Simulation summary

Mg2ZrO4 (space group P4122, no. 91) | r2SCAN | mean atomic volume: 11.8 Å^3/atom
ClF3 (space group Pnma) | r2SCAN | mean atomic volume: 14.9 Å^3/atom [lab value: ClF3 (P21/c): volume 16.09 Å³/atom (diffraction)]
Ca3CSe (space group Cm, no. 8) | r2SCAN | mean atomic volume: 27.0 Å^3/atom
Co2Ga3 (space group I4/mmm) | LDA | mean atomic volume: 13.2 Å^3/atom